SCAN+rVV10 predicts that rhombohedral ordered Cd0.5Hg0.5Se in R-3m, #166 has a cell volume per atom of 23.0 Å^3/atom.

hybrid DFT (HSE06) predicts that NiAs-type TiSe in P63/mmc has a cell volume per atom of 16.6 Å^3/atom. Experimentally, it has a volume of 17.06 Å³/atom (diffraction).

DFT (r2SCAN) gives orthorhombic BiAu4In2Sb in Amm2, #38 (superlattice with 1/1 periodicity) a ρ_calc of 12.46 g cm⁻³, an average nearest-neighbor distance ⟨d_NN⟩ of 2.839 Å, a lattice constant a of 8.238 Å, a cell length b of 4.023 Å, a c-axis lattice parameter of 10.84 Å and an average bond length from Sb to its 5 closest atoms of 2.836 Å.

DFT (r2SCAN) gives orthorhombic Pd2Ru2YGd in Imm2, #44 (superlattice with 1/1 periodicity) (remark: doubtful: it includes the strain energy of another functional's geometry) an enthalpy of formation of -0.50 eV/atom.

DFT (r2SCAN) gives Ca2La2Zn2Al in R3m (4 + 4 superlattice) a DOS within ~0.4 eV of E_F of 0.822 states/eV per atom.

HSEsol predicts that OsRuN4 in Pmn21 (2 + 2 superlattice) has a DOS within ~0.4 eV of E_F of 0.205 states/eV per atom.

DFT-LDA gives scheelite-type hafnium germanate a computed electronic band gap of 4.18 eV.

optB86b-vdW predicts that delafossite AgAlO2 in R-3m (remark: doubtful) has a reciprocal of the direction-averaged inverse hole effective mass of 1.179 m_0.

DFT (r2SCAN) predicts that orthorhombic Zr2Hf2C3S in Cmmm, #65 (superlattice with 1/1 periodicity) has an average bond length from Zr to its 6 closest atoms of 2.411 Å.

DFT (PBEsol) predicts that tetragonal Pt3Pd3Ta2Mg4 in P4/mmm, #123 (superlattice with 1/1 periodicity) has a DOS within ~0.4 eV of E_F of 0.438 states/eV per atom.

hybrid DFT (HSE06) gives monoclinic BiRh2SbS2 in P2_1, #4 (superlattice with 2/2 periodicity) an enthalpy of formation of -0.69 eV/atom.

DFT (PBEsol) predicts that MgZnSi in P42/mmc (1 + 1 superlattice) has a DOS within ~0.4 eV of E_F of 0.195 states/eV per atom, a Hill shear modulus of 34.25 GPa, an E_Hill of 87.44 GPa, a VRH Poisson's ratio of 0.276, a polycrystalline longitudinal sound velocity of 5.639 km s⁻¹ and a transverse elastic wave velocity in the polycrystal of 3.135 km s⁻¹.

EAM (force field) predicts that tetragonal Cu2AuNiPt2Fe2 in P-4m2, #115 (superlattice with 1/1 periodicity) has a K_0 of 171 GPa.

hybrid DFT (HSE06) gives monoclinic Sr2BaTeS2 in Cc, #9 (remark: doubtful) an electron band mass of 0.41 m_0.

DFT-LDA predicts that hexagonal IrGe in P6_3/mmc, #194 has a DOS within ~0.4 eV of E_F of 0.367 states/eV per atom.

MS-B86bl gives rhombohedral TaSeS in R-3m, #166 (superlattice with 2/2 periodicity) a computed electronic band gap of 0.00 eV. When TaSeS (1T, P-3m1) is measured, the band gap is 0 eV (a metal, no gap).